DFT results

Crystal; Space group; System; Method; Calculated band gap [eV]; lab value
Pb4SSe2Te; R3m; R3m order with 20% unlike pairs; DSH+SOC; 0.2; -
HfSe3; P21/m; -; r2SCAN+D3(BJ); 0.5; band gap 1.02 eV
HgZn3S4; P3m1; -; MN12-SX; 1.8; -
ZrAuSn; Pnma; -; TM; 0.0; -